First-principles data

| crystal | space group | system | functional | remark | result | measured |
|---|---|---|---|---|---|---|
| OsAsP | P2/m, no. 10 | (1,1) superlattice | DFT-PBEsol | - | V/N 15.7 Å³ per atom | - |
| Ba2TaSnO6 | R-3m | 2 + 2 superlattice | DFT-PBEsol | - | ρ_calc 7.479 g/cm^3; mean nearest-neighbour distance 2.197 Å; a 5.914 Å; unit-cell parameter c 29.48 Å; average bond length from Sn to its 6 closest atoms 2.201 Å; average bond length from Ta to its 6 closest atoms 2.008 Å | - |
| NbS₂ | - | ultrathin sheet, parallel-stacked bilayer, S on top of S | PBE+D3(BJ) | - | a 3.305 Å; mean nearest-neighbour distance 2.466 Å; thickness d from the bottommost to the topmost atom 9.494 Å; interlayer separation d (center to center) 6.356 Å | - |
| Li2BaSi | Pmmn | - | DFT-PBE | - | ΔHf -0.28 eV atom⁻¹ | - |
| Fe₂TmSi₂ | I4/mmm, no. 139 | - | DFT-PBE | - | total magnetic moment per atom 0.28 μ_B/atom | - |
| Sb₂Te₃ | - | ultrathin sheet, parallel-stacked bilayer, Te on top of Te | DFT-r2SCAN | - | E_vac − E_VBM 4.81 eV | - |
| Ga₂InN₃ | Imm2, no. 44 | - | DFT-PBEsol | - | directionally averaged hole effective mass (harmonic mean) 0.184 mₑ | - |
| SrH₂ | Fm3̄m, no. 225 | - | PBE+D3(BJ) | - | V/N 16.3 Å³ per atom | SrH2 (Pnma): volume = 14.93 Å³/atom (293 K, diffraction) |
| Nb2AsP | Pmm2 | 1 + 1 superlattice | DFT-PBEsol | - | ΔHf -0.92 eV atom⁻¹ | - |
| Zn₂AuAgCo₄ | P2/m, no. 10 | (1,1) superlattice | PET-OMat-S (machine-learned potential) | - | V/N 13.5 Å³ per atom | - |
| ScSbSe₂Te | - | ultrathin sheet, double layer, interlayer rotation 180°, Te at the Se top site | DFT (LDA) | doubtful | E_vac − E_VBM 4.23 eV | - |
| Nb₂Zr₂TaHfN₆ | P3m1, no. 156 | (1,1) superlattice | PET-OMat-S (machine-learned potential) | - | c44 167.1 GPa; ν_VRH 0.325; aggregate compressional wave velocity VP 6.439 km/s; aggregate shear-wave velocity VS 3.276 km/s; θD from elastic constants 484.9 K | - |
| ordered K₀.₅Li₀.₅Cl₀.₅I₀.₅ | R3m, no. 160 | - | DFT-PBE | - | V/N 30.2 Å³ per atom | - |
| Ga₄InAlP₆ | P3m1, no. 156 | (2,2) superlattice | DFT-PBEsol | - | V/N 21.0 Å³ per atom | - |
| NiCoLaGe₂ | P4/nmm, no. 129 | (1,1) superlattice | PET-OMat-S (machine-learned potential) | - | polycrystalline shear modulus in the Voigt-Reuss-Hill approximation 41.44 GPa; VRH-averaged elastic modulus E 109.6 GPa; ν_VRH 0.323; aggregate compressional wave velocity VP 4.544 km/s; aggregate shear-wave velocity VS 2.326 km/s; θD from elastic constants 299.2 K | - |
| VW | Pm-3m | 1 + 1 superlattice | DFT-r2SCAN | - | density of states within about 0.4 eV of the Fermi energy 0.754 states/eV per atom; orientationally averaged unscreened plasma frequency 7.850 eV; directionally averaged resistivity–mean free path product 5.697 10⁻¹⁶ Ω m² | - |
| ordered Hf₀.₅Zr₀.₅TiN | P2₁, no. 4 | (2,2) superlattice | PET-MAD-S 1.6 (machine-learned potential) | - | polycrystalline shear modulus in the Voigt-Reuss-Hill approximation 111.5 GPa; VRH-averaged elastic modulus E 276.8 GPa | - |
| NiPd | P-6m2 | 1 + 1 superlattice | MEAM (force field) | - | bulk elastic modulus 185 GPa | - |
| SnSSe | - | ultrathin sheet, bilayer, one layer rotated by 180°, Se directly above Se | PBEsol+D3 | doubtful | E_vac − E_VBM 6.30 eV | - |
| C15 V₂Zr | - | - | DFT-r2SCAN | - | a 7.336 Å; ρ_calc 6.498 g/cm^3; mean nearest-neighbour distance 2.743 Å; average bond length from Zr to its 16 closest atoms 3.075 Å | a = 7.439 Å (C15), density = 6.4 g/cm³ |
| ordered In₀.₅Ga₀.₅O | - | ultrathin sheet, parallel-stacked bilayer, O on top of O | PBE+D3(BJ) | doubtful: the smearing may have much effect on the result | electron affinity χ 7.24 eV | - |
| ordered Ta₀.₅Nb₀.₅C | P6̄m2, no. 187 | - | MACE-MPA-0 (machine-learned potential) | - | V/N 11.7 Å³ per atom | - |
| ordered Fe₂SbTe₀.₅Se₀.₅ | P6̄m2, no. 187 | (1,1) superlattice | MACE-MPA-0 (machine-learned potential) | - | bulk elastic modulus 73 GPa | - |
| NbSSe | - | ultrathin sheet | DFT (LDA) | doubtful | electron work function 6.04 eV | - |